DFT results

Li2TiTeO6 (R3), on the lattice of Li2ZrTeO6 by DFT-PBEsol → electron effective mass 0.92 mₑ
CsCl-type LaHg by DFT-PBEsol (remark: doubtful) → cell volume per atom 28.5 Å^3/atom; vs experimental value: volume 28.85 Å³/atom (diffraction)
wurtzite ZnS (P63mc) by DFT-PBE → relative energy vs. the sphalerite-type polymorph 2.92 meV atom⁻¹
Au10InBi (C2), -0.5% (100) biaxial strain by DFT-PBEsol → N(E) within ~0.4 eV of EF 0.292 states/eV per atom, strain energy per atom 0.465 meV atom⁻¹, mean in-plane stress σ∥ (positive = tensile) -0.805 GPa
ScFeBC (P4mm) by DFT-PBEsol → magnetic moment per atom 0.37 μB/atom
antimony sulfide (Pnma) by DFT (LDA) → calculated band gap 1.08 eV; vs experimental value: band gap 1.7 eV (antimonite)
VCoSi (F-43m), +3% uniaxial deformation along [001] by DFT-PBE (remark: without LO-TO splitting) → highest phonon wavenumber at q = 0 (without LO–TO splitting) 358 cm-1
chromium monosulfide (P63/mmc) by DFT-HSE06 (remark: not the ground state) → magnetic moment per atom 1.62 μB/atom
Fe2AsBr (P-6m2), opposite spins on successive (10-10) layers by optB88-vdW → N(E) within ~0.4 eV of EF 0.697 states/eV per atom, maximum atom-resolved spin moment 2.404 μB
ScTa (P-3m1) by PET-OMat-S (machine-learned potential) → formation energy per atom 0.23 eV/atom
FeTeS (P21/c), +2% uniaxial deformation along [010] by DFT-PBE → longest Te bond length in the first coordination shell 2.747 Å, mean lateral strain ε_lat -0.271 %
AuCoAs (P-62m), under an applied pressure of 7.5 GPa by PW91 → magnetic moment per atom 0.26 μB/atom
Ca2GaSn (Amm2) by DFT-r2SCAN (remark: doubtful: it includes the strain energy of another functional's geometry) → formation energy per atom -0.66 eV/atom
ferruccite (sodium fluoroborate), applied [010]–[001] shear of +2.4% by DFT-PBEsol → calculated band gap 7.93 eV
MoVSe4 (P-6m2), lattice fixed to that of MoVS4 by r²SCAN+rVV10 → N(E) within ~0.2 eV of EF 0.152 states/eV per atom, spin polarisation near the Fermi level -34.41 %, maximum atom-resolved spin moment 0.956 μB
KNbS3 (R3m) by SevenNet-0 (machine-learned potential) → C11 66.66 GPa, C12 38.66 GPa, C13 31.41 GPa, C33 64.38 GPa, C44 0.60 GPa
ordered Mo0.5W0.5Te2, two-dimensional crystal, -0.75% equibiaxial in-plane strain by DFT-PBE → E_vac − E_VBM 4.69 eV
TaMnAl10 (P312) by PET-OMat-S (machine-learned potential) → cell volume per atom 15.4 Å^3/atom
MnFe2Ni3 (Pmmm), -1.2% (100) biaxial strain by MEAM (force field) → strain energy per atom 3.390 meV atom⁻¹, mean in-plane stress σ∥ (positive = tensile) -3.974 GPa
ordered PdTeSe0.5S0.5 (P3m1), ordering with P3m1 symmetry, 12% of pairs unlike by PBE+D3(BJ) → N(E) within ~0.4 eV of EF 0.456 states/eV per atom, configurational energy relative to the ordered P3m1 structure containing 50% unlike pairs 22.11 meV atom⁻¹
PbGe3SSe3 (R3m) by SevenNet-0 (machine-learned potential) (remark: doubtful: it relaxed to a cell whose proportions differ from the given one's by over 8%) → formation energy per atom -0.28 eV/atom
ordered Cu2Sb0.5As0.5 (P4mm), +2.25% (001) biaxial strain by LAK → calculated band gap 0.00 eV
AgSe2NbO7 (Cmcm) by DFT (LDA) → calculated direct band gap 1.512 eV; vs experimental value: band gap 3.12 eV (powder, 295 K, diffuse reflectance)
Ga2AsBi (P-4m2), -0.75% (110) biaxial strain by SevenNet-0 (machine-learned potential) (remark: without LO-TO splitting) → highest phonon wavenumber at q = 0 (without LO–TO splitting) 193 cm-1